SrPt3As in #107
functional: r2SCAN meta-GGA
absorption of a small sphere in water (400 to 700 nm): 17 μm²/μm³
absorption of a small sphere in water (700 to 1350 nm): 5.3 μm²/μm³

pyrochlore Nd2Zr2O7
functional: r2SCAN meta-GGA
bulk modulus: 176 GPa
expt.: bulk modulus 140 GPa (powder, high-pressure X-ray diffraction)

Sr4GeBr4 in #12
functional: r²SCAN+rVV10
hole mass (along b): 0.27 m_e
hole mass (at 7° from the normal to the bc plane): 12 m_e
hole mass (at 7° from c): 20 m_e

Pd4Pt3Ga in #12
functional: r2SCAN meta-GGA
reflectance (450 nm): 62 %
reflectance (550 nm): 67 %
reflectance (633 nm): 69 %
reflectance (650 nm): 70 %

C6H12N6O8Pt in #14
functional: r²SCAN+rVV10
computed band gap: 1.8 eV

Mg4NiIrIn2 in #187
functional: r2SCAN meta-GGA
electrons per atom (filled shells, Ni 3d): 9.0
band centre from the Fermi level (filled shells, Ni 3d): -1.46 eV
electrons per atom (filled shells, Ir 5d): 8.5
band centre from the Fermi level (filled shells, Ir 5d): -2.35 eV
electrons per atom (filled shells, In 5s): 1.5
band centre from the Fermi level (filled shells, In 5s): -5.87 eV

VIrSn in #216
functional: r2SCAN meta-GGA
distance to the next valence band: 0.00 eV

CuAu5 in #38
functional: r2SCAN meta-GGA
states at Fermi level with spin-orbit coupling: 0.29 per eV per atom

Cr3V(PO4)6 in #1
functional: r²SCAN+U
gap slope with pressure: 24.8 meV/GPa
computed gap slope with log volume: -1.54 eV
computed least direct gap slope with log volume: -1.52 eV
log moment slope with log volume: 0.91
hydrostatic bulk modulus: 62.4 GPa

Y4PtSe3 in #139
functional: r2SCAN meta-GGA
bulk modulus: 75 GPa

RhGe2 in #140
functional: r2SCAN meta-GGA
formation energy: -0.2 eV per atom

BaAu8Bi3 in #156
functional: r2SCAN meta-GGA
mean Bader charge (Ba): 1.34 e
mean Bader charge (Au): -0.32 e
mean Bader charge (Bi): 0.41 e